Simulation summary

| formula | space group | system | theory | result | measured |
|---|---|---|---|---|---|
| zirconium nitride (Zr3N2) | R-3c, rhombohedral | H interstitial defect | DFT (r2SCAN) | binding energy Eb of one inserted H atom 0.74 eV; relaxation volume Ω_rel of an interstitial hydrogen atom 0.2 Å^3; net cell magnetic moment change ΔM for one added H atom 0.00 μ_B | - |
| Hf6O11(CO3) | P-1, triclinic | - | DFT-PBEsol | computed min. direct gap 4.20 eV | - |
| thallium zirconium oxide (Tl4Zr3O12) | P-1, triclinic | - | DFT (r2SCAN) | B0 140 GPa | - |
| chalcopyrite zinc tin arsenide | I-42d, tetragonal | - | DFT (r2SCAN) | volume 25.3 Å³ per atom | volume 25.04 Å³/atom (diffraction) |
| thallium silver mercury sulfide (TlAgHg2S4) | Pmn21, orthorhombic | - | r2SCAN+rVV10 | volume 25.5 Å³ per atom | - |
| rubidium silver vanadium selenide (Rb2AgVSe4) | Fddd, orthorhombic | - | r2SCAN+rVV10 | ρ_calc 4.45 g cm⁻³; ΔE vs. competing phases -27 meV atom⁻¹; cohesive energy (E_coh) 3.58 eV atom⁻¹ | - |
| titanium bismuth oxide (Ti2BiO) | P21/m, monoclinic | - | r2SCAN+rVV10 | maximum local magnetic moment 0.76 μ_B; magnetic polarization J 0.00 T; absolute spin polarisation at the Fermi level 0.00 %; ferromagnetic stabilization energy relative to the lowest competing magnetic order -8 meV per magnetic atom | - |
| Pt3AuPb4 intermetallic | P-3m1, trigonal | - | DFT (r2SCAN) | ρ_calc 14.39 g cm⁻³; ΔE vs. competing phases 9 meV atom⁻¹; cohesive energy (E_coh) 4.21 eV atom⁻¹; density of states at the Fermi energy 0.45 per eV per atom | - |